Calculated properties

1. Hf3Zr3CoSb2 (P-62m): DFT-HSE06 (remark: without LO-TO splitting) highest optical phonon frequency at Γ 212 cm-1
2. rhombohedral Na2ScInCl6 (R3), R3 order with 50% unlike pairs: MS1 (remark: doubtful: it includes the strain energy of another functional's geometry) E_f -1.83 eV per atom
3. tetragonal CdTiO3 (I4/mcm): DFT-HSE06 calculated energy gap 3.25 eV [observed: CdTiO3 (phase not stated): band gap = 2.8 eV]
4. orthorhombic CsRb3P2Br10 (Pmm2), on the lattice of CsRb3P2Cl10: DD-PBE0 calculated Eg^dir 3.971 eV
5. hexagonal MgMoN2 (P6_3/mmc), +1% uniaxial strain along [11-20], other dimensions held: DFT-r2SCAN directionally averaged hole effective mass (harmonic mean) 0.413 m_0, elastic strain energy 1.579 meV per atom, uniaxial stress σ (positive in tension) 5.575 GPa
6. MnRh3Al2 (P4/mmm): DFT-PBEsol (remark: not the ground state; without LO-TO splitting) highest optical phonon frequency at Γ 381 cm-1
7. TaV2Ge2 (P4/mbm), +2% uniaxial strain along [100]: DFT-PBEsol power reflection coefficient at 589 nm 53.95 %, index of refraction at 589 nm 3.274, index of refraction at 193 nm 2.123, extinction coefficient k at 193 nm 2.767
8. orthorhombic Ni2Zn (Immm): r2SCAN-L electronic density of states near the Fermi level (within about 0.2 eV) 1.244 states/eV per atom, Fermi velocity averaged over the Fermi surface 2.403 10⁵ m/s
9. orthorhombic Y3Ir (Cmcm): DFT-HSE06 calculated energy gap 0.00 eV [observed: Y3Ir (Pnma): band gap = 0 eV (metallic, no gap)]
10. In3Ga5As7Sb (Pm), on the lattice of In3Ga5P7Sb: DFT-HSE06 calculated energy gap 0.35 eV
11. Cd4ZnSTeSe3 (C2), +2.4% uniaxial strain along [010]: DFT-PBEsol V/N 27.3 Å3/atom
12. HfZrCdC (Amm2): DFT-r2SCAN maximum distance from Zr to its first-shell neighbors 2.331 Å